Simulation summary

* Sc3AsTe3 (Pm-3m), temperature: 300: r²SCAN+rVV10 share of the heat-carrying phonons' scattering that is by four-phonon collisions at 300 K by the Boltzmann equation in r2SCAN 12.4 %, free path beyond which half of the heat is carried at 300 K by the Boltzmann equation in r2SCAN 13.1 nm
* ordered Mg0.2Cd0.8S (I-4): derived from AMSET without the carriers' screening of phonons (r²SCAN's bands fitted to HSE06's, with spin-orbit coupling), and from the phonons' Boltzmann equation (r²SCAN+rVV10) peak figure of merit with holes at 900 K for the lattice scaled from 300 K 0.54
* Nb3ZrC4 (R-3m): DFT (r2SCAN) calculated band gap 0.0 eV
* In2SbAs (I-42d), (102) surface: r²SCAN+rVV10 surface energy 0.6 J/m2
* GaSiO3 (I41/a): r²SCAN+rVV10 density 3.21 g/cm³, energy above competing phases 145 meV/atom, cohesive energy 5.65 eV/atom
* CdIn2S4 (Fd-3m): hybrid DFT (HSE06) volume 23 Å³/atom; vs lab value: volume = 22.48 Å³/atom (diffraction)
* Sc3P2Te (P63/mmc): DFT (r2SCAN) density 4.32 g/cm³, energy above competing phases -9 meV/atom, cohesive energy 5.17 eV/atom, states at Fermi level 0.27 per eV per atom
* titanium triselenide (TiSe3) (P21/m): r²SCAN+rVV10 net magnetic moment 0.0 μB/atom
* Zn3BeS4 (I-42m): r²SCAN+rVV10 mean linear thermal expansion at 300 K in the full quasi-harmonic approximation by r2SCAN 7.0 10⁻⁶/K, share of the positive part of the expansion at 300 K that modes with a negative Grüneisen parameter cancel, by r2SCAN 5 %, adiabatic warming under pressure at 300 K by r2SCAN with dispersion forces 3.12 K/GPa
* (310) ZnNa2SiTe4 surface (I-42m): r²SCAN+rVV10 surface energy 0.4 J/m2
* (112) Ga4Mg2Sm surface (Immm): DFT (r2SCAN) work function 4.0 eV
* Ta2Ca4O9 (P-3c1): DFT (r2SCAN) (remark: with a line 83% as strong at 339 cm⁻¹) strongest Raman line between 120 and 400 cm⁻¹ 384 cm⁻¹
* Rb2GeSe3 (C2/m): r²SCAN+rVV10 volume 34 Å³/atom; vs lab value: volume = 33.99 Å³/atom (diffraction)
* pyrochlore dysprosium stannate: r²SCAN0 electronic permittivity 3.67, lowest optical vibration at Γ 62 cm⁻¹, highest vibration at Γ, with the longitudinal shift 788 cm⁻¹
* Cd2ZnS3 (Cmc21), temperature: 300: Boltzmann equation in r²SCAN mean lattice thermal conductivity in r2SCAN at 300 K 9.02 W/(m K), lattice thermal conductivity in its worst direction at 300 K by the Boltzmann equation in r2SCAN 8.44 W/(m K), ratio of the best direction's lattice thermal conductivity to the worst's at 300 K by the Boltzmann equation in r2SCAN 1.12, mean width of the phonons, as a share of their frequency, at 300 K by the Boltzmann equation in r2SCAN 0.95 %, share of the lattice thermal conductivity that is tunnelling between modes at 300 K by the Boltzmann equation in r2SCAN 0.95 %
* LiCrGeO4 (Imma), temperature: 300: hybrid DFT (HSE06) (remark: without scattering by spins) lattice thermal conductivity in its best direction at 300 K by the Boltzmann equation in HSE06 29.54 W/(m K), mean lattice thermal conductivity with one isotope of each element at 300 K by the Boltzmann equation in HSE06 27.69 W/(m K), lattice thermal conductivity along a at 300 K by the Boltzmann equation in HSE06 29.54 W/(m K), lattice thermal conductivity along b at 300 K by the Boltzmann equation in HSE06 23.74 W/(m K), lattice thermal conductivity along c at 300 K by the Boltzmann equation in HSE06 27.56 W/(m K)